KIF2 [P63/mmc], +1.5% biaxial strain in the (10-10) plane by LDA+SOC (remark: without LO-TO splitting) => ω_max(Γ) 475 cm^-1
VAl5 [P6_322] by PBEsol (remark: without LO-TO splitting) => ω_max(Γ) 414 cm^-1
BeHg2Zn2Se5 [I-4m2], uniaxial strain ∥ [100]: -2.4% by PBEsol (remark: without LO-TO splitting) => ω_max(Γ) 479 cm^-1
H2HgNCl [Pmma], +1% uniaxial deformation along [010], cell otherwise fixed by MACE-MPA-0+D3(BJ) (machine-learned potential) (remark: without LO-TO splitting) => ω_max(Γ) 3230 cm^-1
PtNi5 [P-6m2], biaxial ε∥ = -0.75%, (0001) plane by r²SCAN (remark: doubtful: the run may have ended in a false, metastable or unconverged electronic or spin state; without LO-TO splitting) => ω_max(Γ) 266 cm^-1
HfTiTaN3 [I4mm] by MACE-MPA-0 (machine-learned potential) (remark: without LO-TO splitting) => ω_max(Γ) 588 cm^-1
Ba4Mg2CuAuSn4 [Imm2] by r²SCAN (remark: without LO-TO splitting) => ω_max(Γ) 273 cm^-1
monoclinic AlNbO4 [C2/m] by r²SCAN (remark: without LO-TO splitting) => ω_max(Γ) 935 cm^-1
LaYInAl [F-43m] by PBEsol (remark: without LO-TO splitting) => ω_max(Γ) 209 cm^-1
Nb3MoRu2 [Cmmm], biaxial ε∥ = +0.75%, (001) plane by PET-MAD-S 1.6 (machine-learned potential) (remark: without LO-TO splitting) => ω_max(Γ) 224 cm^-1
trigonal BaSi2 [P-3m1], +5.4% shear strain between [0001] and [1-100] by PET-MAD-S 1.6 (machine-learned potential) (remark: without LO-TO splitting) => ω_max(Γ) 420 cm^-1; vs expt.: BaSi2 (orthorhombic, Pnma): highest zone-centre phonon = 486 cm⁻¹ (film, Raman microscopy)
Nb2BP [P6_3/mmc] by HISS (remark: without LO-TO splitting) => ω_max(Γ) 651 cm^-1
NiBi2 [C2/m], at 1.5 GPa by PET-OMAD-S (machine-learned potential) (remark: without LO-TO splitting) => ω_max(Γ) 211 cm^-1
AgNi2Ga [P4/mmm], on the lattice of PdNi2Ga by PET-OMat-S (machine-learned potential) (remark: without LO-TO splitting) => ω_max(Γ) 256 cm^-1
Hg3ZnS4 [R3m] by SevenNet-0 (machine-learned potential) (remark: without LO-TO splitting) => ω_max(Γ) 287 cm^-1
La2Pd2SnAs [P-6m2], at 2 GPa by PBEsol (remark: without LO-TO splitting) => ω_max(Γ) 225 cm^-1